Calculated properties

1. Zr2IrCo intermetallic in R-3m, No. 166, neutral Ir vacancy (VIr), 32-atom supercell: vdW-DF-cx density of states within about 0.4 eV of the Fermi level 0.818 states/eV per atom, net spin moment of the cell 0.000 μB, largest spin moment on one atom 1.221 μB
2. SrTl2O2 in R-3m: r2SCAN+D4 calculated band gap 2.01 eV
3. SrNi2Ga9 in P6/mmm, Cd substituting for Ga (2-fold site), 1 in 18: r2SCAN (remark: doubtful: the cell's symmetry or starting geometry may have kept it from a lower structure) substitution energy 0.56 eV
4. Y3Pt2AuZn3 in P31m, Ni substituting for Pt, 1 in 6: r2SCAN-L density of states within about 0.4 eV of the Fermi level 0.660 states/eV per atom
5. HfZrBi intermetallic in I4mm, No. 107, neutral antisite Zr on the Bi sublattice (ZrBi), 27-atom supercell: OFR2 density of states within about 0.4 eV of the Fermi level 0.832 states/eV per atom
6. Zn2SiO4 (zinc silicate) in I-42m, No. 121: MACE-MPA-0 (machine-learned potential) bulk modulus 100 GPa
7. Ag2SeO3 (silver selenite) in P21/c, No. 14, Ga substituting for Se (GaSe), sublattice concentration 1/8: LDA (remark: doubtful: it includes the strain energy of another functional's geometry) substitution energy -1.53 eV
8. ScAgZn2 intermetallic in Fm-3m, No. 225, Lu substituting for Sc (LuSc), sublattice concentration 1/8: SOGGA11 density of states within about 0.4 eV of the Fermi level 0.436 states/eV per atom
9. Be2HgZnS4 (beryllium mercury zinc sulfide) in Cm, No. 8, (010) slab, 7.3 Å thick layer: HSEsol ionization potential 6.74 eV
10. SrIrNiSb2 (strontium iridium nickel antimonide) in P4/nmm, No. 129, (100) slab, 9.1 Å thick layer: SevenNet-l3i5 (machine-learned potential) surface energy 0.50 J/m²
11. Mg4Ac8Ni4O23N in P4mm: r2SCAN+rVV10 (remark: doubtful: the cell's symmetry or starting geometry may have kept it from a lower structure) calculated gap between filled and empty levels 0.000 eV
12. Cu4Ge2Se5S in P1, No. 1: r2SCAN+D3(BJ)-ATM volume 20.7 Å³ per atom
13. Sc2SbSe in Pnma, No. 62: SG4 density of states within about 0.4 eV of the Fermi level 0.509 states/eV per atom
14. Bi2Ti2O7 (bismuth pyrotitanate) in C2/m, No. 12: r2SCAN+D3(BJ) (remark: doubtful: it relaxed to a cell whose proportions differ from the given one's by over 8%) mean electron mass 0.93 electron masses
15. Cd4Hg3Te7 (cadmium mercury telluride) in C2, No. 5, Al substituting for Cd (AlCd) (site 3 of 4), sublattice concentration 1/8: HSE06 (remark: doubtful: it includes the strain energy of another functional's geometry) substitution energy 1.06 eV
16. SrAgCu in P-6m2, (11-20) surface, 8.9 Å film: r2SCAN surface energy 0.84 J/m²
17. Sc3Ru2Ir intermetallic, thin (10-10)-oriented layer, t_film ≈ 8 Å, surface ∥ parent {211}_cubic, outermost Ir → Pt: LDA work function 3.43 eV
18. A15 Ta3Au, Y substituting for Ta (YTa), sublattice concentration 1/24: HSE06 density of states within about 0.4 eV of the Fermi level 0.812 states/eV per atom
19. IrPd3Ge2Si2 in Pm, No. 6, As substituting for Ge (AsGe) (site 2 of 2), As doping level: 25%: PBEsol density of states within about 0.4 eV of the Fermi level 0.280 states/eV per atom
20. Ba2ThCu2S5 in C2/m, (010) surface, 8.1 Å film: HSE06 calculated smallest direct gap 2.167 eV
21. 2H delafossite copper aluminum oxide, P substituting for Al (PAl), sublattice concentration 1/8: r2SCAN lattice constant a 2.887 Å, lattice constant c 11.36 Å, mean distance from the doped site to its 6 nearest neighbours 2.052 Å, change in volume per atom 3.474 %
22. Li3PTe2Se2 in Pc, No. 7: r2SCAN static permittivity 7.7
23. Mg4RhPd2Au intermetallic in R-3m, No. 166, neutral antisite Mg on the Rh sublattice (MgRh), 32-atom cell, chemical potentials of the pure elements: PET-MAD-S 1.6 (machine-learned potential) defect formation energy 1.05 eV
24. In5Al2N3As4 in R3m, No. 160: PET-OMat-S (machine-learned potential) shear modulus (Hill average) 31.45 GPa, Young's modulus (Hill average) 82.18 GPa, elastic constant C11 113.9 GPa, elastic constant C12 47.21 GPa, elastic constant C13 43.31 GPa, elastic constant C33 144.7 GPa
25. LaPO4 in P6222, neutral P interstitial, 36-atom cell: LDA net spin moment of the cell 1 μB, largest spin moment on one atom 0.602 μB
26. Zr8C5N in Immm: r2SCAN volume 14.8 Å³ per atom
27. YZr2Pd9 intermetallic in P4/mmm, No. 123: r2SCAN+rVV10+SOC density of states within about 0.4 eV of the Fermi level 0.135 states/eV per atom
28. beta-TeO$_{3}$, Au-for-Te substitution, 25% Au: MS-B86bl calculated widest gap near the Fermi level 1.371 eV, calculated gap between filled and empty levels 0.000 eV [expt.: undoped TeO3 (R-3c): optical gap = 3.1 eV (at an unstated temperature, by diffuse reflectance)]
29. Ag2SbBS4 in Pmn21, No. 31, neutral antisite B on the S sublattice (BS) (site 1 of 3), 32-atom cell, chemical potentials of the pure elements: LDA (remark: doubtful: it includes the strain energy of another functional's geometry) defect formation energy 3.92 eV
30. Si6C5Ge in C222, neutral Ge-on-Si antisite (3-fold site), 72-atom cell: B3LYP calculated widest gap near the Fermi level 1.654 eV, calculated gap between filled and empty levels 1.654 eV
31. CrIr2Zn intermetallic in P4/mmm, No. 123: PBEsol elastic Debye temperature 410.6 K
32. TlSn2Br5 (thallium tin bromide) in Fmmm, No. 69, Cd substituting for Tl (CdTl), sublattice concentration 1/4: PBEsol calculated widest gap near the Fermi level 1.142 eV, calculated gap between filled and empty levels 0.261 eV